First-principles data

Ga3PAsSb in Cmc21 was studied in r2SCAN+SOC, where its harmonic average of the effective mass of holes over crystal directions equals 0.133 m_0.
Within HSE, the (100) surface of Rh2In2Sn in P4/mbm (7.1 Å film) is found to have an electron work function of 4.50 eV.
Ga5Al3Se5S3 in P3m1 was studied in r2SCAN+D3(BJ), where its lattice parameter along the a axis equals 3.681 angstrom and its cell parameter along the c axis equals 31.93 angstrom.
Within r²SCAN, SrCoGe₂ (112̄0) in R3̄m, #166 (4.0 Å thick) (remark: doubtful) is found to have an E_surf of 0.88 J/m^2.
A neutral vacancy on the Pt sublattice (V_Pt) in Y₇Pt₂Se₂ in Imm2, #44 (33-atom cell, chemical potentials of the pure elements) was studied in OFR2 (remark: doubtful: it includes the strain energy of another functional's geometry), where its ΔEf equals 3.68 eV.
An Au substitutional on Pd (Au_Pd) (next to 2 Mn, 2 Ni and 8 Pd) in MnPd₆Ni in P4/mmm, #123 (on 1 of 24 sublattice sites) was studied in r²SCAN, where its average DOS within approximately ±0.4 eV of the Fermi level equals 0.840 states/eV per atom, its spin polarization ratio near the Fermi energy equals -37.00 %, its net spin magnetisation per cell equals 28.01 μB and its maximum spin magnetic moment on a single atom equals 4.261 μB.
LiTaIrAl in F-43m was studied in EV93, where its theoretical Eg^dir equals 1.522 eV.
A two-dimensional (2D) nanosheet of SnSe in P2₁/m, #11 (2 monolayers) was studied in HISS (remark: doubtful: the cells may differ in a second way, such as a distortion that only some of them made, so their differences needn't come from the stated change), where its theoretical Eg^dir equals 1.883 eV and its harmonic average of the effective mass of holes over crystal directions equals 0.247 m_0. When bulk SnSe (orthorhombic (GeS-type, Pnma)) is measured, the smallest direct gap is 1.07 eV (single crystal, 20 K, photoreflectance).
Within MACE-MPA-0 (machine-learned potential), TeSO4 in Ima2 is found to have an atomic volume of 16.0 Å^3/atom.
Within GGA-PBEsol, CsLaTe₂ in R3̄m, #166 is found to have a Debye temperature from elastic constants of 158.1 K.
Lu4Te3S2O2 in C2 was studied in DFT-LDA (remark: doubtful: it includes the strain energy of another functional's geometry), where its mixing enthalpy with respect to C2/m Lu₄Te₃S₄ and C2/m Lu₄Te₃O₄ equals 141.1 meV per atom.
SrMgTiPt₂ (1 0 0) in I4̄m2, #119 (8.5 Å thick) was studied in r²SCAN, where its average DOS within approximately ±0.2 eV of the Fermi level equals 1.024 states/eV per atom.
Within r2SCAN+rVV10, a Sc substitutional on Y (Sc_Y) (15-fold site) in Y₂Co₁₂P₇ in P6̄, #174 (on 1 of 4 sublattice sites) is found to have an average DOS within approximately ±0.4 eV of the Fermi level of 0.434 states/eV per atom, a spin polarization ratio near the Fermi energy of 11.41 % and a maximum spin magnetic moment on a single atom of 1.443 μB.
Within PET-OMAD-S (machine-learned potential), neutral antisite Ga on the P sublattice (Ga_P) (site 1 of 3) in In₅GaP₃As₃ in Cm, #8 (36-atom cell, chemical potentials of the pure elements) is found to have a ΔEf of 1.97 eV.
A Cd substitutional on Al (Cd_Al) (13-fold site) in Mn₃Al₉Si in P6₃/mmc, #194 (on 1 of 18 sublattice sites) was studied in r2SCAN+rVV10 (remark: doubtful: the moment doesn't fit the electron count, so bands are partly filled on this k-mesh), where its net spin magnetisation per cell equals 10.77 μB and its maximum spin magnetic moment on a single atom equals 2.120 μB.
Within PBEsol+DMFT, FePt₅Zn₄ in P4/mmm, #123 is found to have a theoretical band gap of 0.00 eV.